[MACE-MPA-0 (machine-learned potential)] TlHI₂ (I4/mcm): volume per atom = 35.4 Å³ per atom
[HSE] Ni₃Sn (P6₃/mmc), (0001)-plane biaxial strain: -0.8%: volume per atom = 12.3 Å³ per atom [observed: unstrained Ni3Sn (P63/mmc): volume 12.89 Å³/atom (diffraction)]
[SevenNet-l3i5 (machine-learned potential)] PdAuCuZn (Pmmm) (remark: without LO-TO splitting): highest optical phonon frequency at Γ = 184 cm⁻¹
[LDA (VWN)] anti-Ruddlesden–Popper Ca₄Bi₂O: theoretical bandgap energy = 0.76 eV
[MACE-MPA-0 (machine-learned potential)] KSO₄ (P-1) (remark: doubtful: it relaxed to a cell whose proportions differ from the given one's by over 8%): enthalpy of formation = -1.66 eV per atom [observed: formation enthalpy -1918 kJ/mol for K2S2O8, or -1.657 eV/atom (triclinic, 298 K)]
[WC] Cu₃Al (I4/mmm): electronic DOS in a window of about ±0.2 eV centered on the Fermi energy = 0.313 states/eV per atom, average electron speed at the Fermi level = 9.819 10⁵ m/s
[PET-OMAD-S (machine-learned potential)] TaNiCuAl (F-43m): isotropic aggregate VP = 4.801 km s⁻¹, isotropic aggregate VS = 2.144 km s⁻¹, elastic-constant Debye temperature TD = 303.9 K
[r2SCAN+SOC] Hf₂NbC₃ (P-3m1), uniaxial [0001] strain of +0.8%: theoretical bandgap energy = 0.00 eV
[r²SCAN] CuAsSe (Pnma) (remark: without LO-TO splitting): highest optical phonon frequency at Γ = 263 cm⁻¹
[HSE] Zr₅W (C2/m): lowest optical phonon frequency at Γ (imaginary shown as negative) = -70.14 cm⁻¹
[r²SCAN] CaZn₂As₂ (P-3m1), (0001)-plane biaxial strain: -3%: orientationally averaged effective hole mass (harmonic average) = 0.189 m_0
[LAK] RhCuAl2 (P63mc): electronic DOS in a window of about ±0.2 eV centered on the Fermi energy = 0.381 states/eV per atom
[HSE06+BSE] MgZnO₂ (Pmn2₁), (001)-plane biaxial strain: +1.6%: n at 589 nm including e–h interaction = 1.933
[LDA] Ti₂WPt (Fm-3m), cell parameters taken from Ti₂WCu: electronic DOS in a window of about ±0.2 eV centered on the Fermi energy = 0.339 states/eV per atom
[mBJ] zinc metagermanate (C2/m), cell parameters taken from ZnSnO₃: theoretical lowest direct band-gap energy E_dir = 2.871 eV
[GGA-PBEsol] InAl₂PAs₂ (Imm2), at 2 gigapascals: volume per atom = 23.0 Å³ per atom